DFT results

* IrAg2Zn8 (space group Immm): r2SCAN meta-GGA average volume per atom 15 Å^3/atom
* W₂Nb₂Ge₃Si₅ (space group Pmm2, orthorhombic), neutral germanium vacancy (site 3 of 3), 24 atoms per supercell: r2SCAN meta-GGA electronic DOS in a window of about ±0.4 eV centered on the Fermi energy 0.373 states/eV per atom
* scandium bismuth selenide ScBiSe (space group P4/nmm, tetragonal): r2SCAN+SOC electronic DOS in a window of about ±0.2 eV centered on the Fermi energy 0.488 states/eV per atom
* intermetallic Sr₂Au₃Zn₄Al (space group P4̄m2, tetragonal), neutral strontium vacancy, 30 atoms per supercell: AM05 electronic DOS in a window of about ±0.4 eV centered on the Fermi energy 0.416 states/eV per atom
* dysprosium molybdenum boride DyMoB₄ (space group Pbam, orthorhombic): DFT (PBEsol) net magnetic moment μ 0.8 Bohr magnetons per atom
* Nb3MoRu (space group Cmcm), (010) surface, 16.1 Å film: r2SCAN meta-GGA electronic DOS in a window of about ±0.2 eV centered on the Fermi energy 0.815 states/eV per atom
* ZrHg₃S₂Cl₆ (space group P2₁/c, monoclinic), neutral chlorine on the sulfur site, 48 atoms per supercell: CAM-B3LYP (remark: doubtful) calculated widest gap in the density of states around E_F 3.967 eV, calculated E_gap (HOMO-LUMO) 3.967 eV
* tin sulfide SnS (space group P2₁/m, monoclinic), tellurium on the sulfur site, substituted fraction x = 1/16: HSE06 hybrid DFT (remark: doubtful: it includes the strain energy of another functional's geometry) substitution energy E_sub 0.6 eV
* intermetallic Nb₆Mo (space group C2/m, monoclinic): PET-OMAD-S (machine-learned potential) average volume per atom 17 Å^3/atom
* strontium titanium ruthenium oxide Sr₂TiRuO₆ (space group Fm3̄m, cubic): r2SCAN meta-GGA average volume per atom 12 Å^3/atom
* zirconium chromium silicide Zr₂Cr₃Si (space group P6₃/mmc, hexagonal): HSE06 hybrid DFT electronic DOS in a window of about ±0.4 eV centered on the Fermi energy 0.679 states/eV per atom
* AgNa₂PO₄ (space group I4̄2m, tetragonal), neutral sodium on the silver site, 32-atom simulation cell, with respect to the elemental phases: r2SCAN meta-GGA formation enthalpy -3.0 eV
* intermetallic BaMg₅Ga₂ (space group Immm, orthorhombic), neutral magnesium vacancy (9-fold site), 32-atom simulation cell, with respect to the elemental phases: DFT (PBEsol) (remark: doubtful) formation enthalpy 1.3 eV
* calcium lanthanum niobium oxide Ca₂LaNbO₆ (space group Pc, monoclinic), chlorine on the oxygen site (site 6 of 6), substituted fraction x = 1/24: r2SCAN meta-GGA substitution energy E_sub 3.3 eV
* copper platinum antimonide CuPtSb (space group Cmce, orthorhombic), (001) facet, 12.9 Å slab: r2SCAN+D3(BJ) work function Φ 4.7 eV
* indium aluminum antimonide In₄Al₃Sb₇ (space group Cm, monoclinic), tin on the antimony site (site 5 of 7), substituted fraction x = 1/21: PBEsol+D3(BJ) calculated widest gap in the density of states around E_F 0.202 eV, calculated E_gap (HOMO-LUMO) 0.000 eV
* zirconium indium germanide Zr₄InGe (space group P4/mcc, tetragonal), neutral germanium vacancy, 24-atom simulation cell, with respect to the elemental phases: DFT-LDA (remark: doubtful: it includes the strain energy of another functional's geometry) formation enthalpy 3.7 eV
* manganese aluminum boride MnAlB (space group C2/m, monoclinic), (010) facet, 5.8 Å slab: DFT (PBEsol) net magnetic moment μ 0.4 Bohr magnetons per atom
* sodium aluminum nitride NaAl₁₁N₁₂ (space group R3, rhombohedral), far configuration: r2SCAN+rVV10 (remark: doubtful: the cell, or its vacuum, may be too small for this result) total spin moment m_s of the cell 2 μ_B
* lanthanum rhodium selenide La₃RhSe₂ (space group I4/mmm, tetragonal): DFT (PBEsol) minimum optical phonon frequency ω_min at the Γ point (imaginary modes negative) 53.02 1/cm
* SnZrS3 (space group Pnma), (010) surface, 5.5 Å film: HISS calculated band-gap energy 2.7 eV [observed: bulk SnZrS3 (Pnma): band gap = 1.16 eV (powder, optical measurement)]
* intermetallic SrMgAg₅ (space group I4̄m2, tetragonal): DFT (PBEsol) bulk modulus B 72 GPa
* scheelite VLuO₄, titanium on the lutetium site, substituted fraction x = 1/4: HSE06 hybrid DFT calculated E_gap (HOMO-LUMO) 2.261 eV, total spin moment m_s of the cell 1 μ_B, highest spin magnetic moment among all atomic sites 0.772 μ_B
* intermetallic Sc₄ZrRh₅ (space group P4/mmm, tetragonal), hafnium on the zirconium site, substituted fraction x = 1/4: vdW-DF3-opt1 electronic DOS in a window of about ±0.4 eV centered on the Fermi energy 0.582 states/eV per atom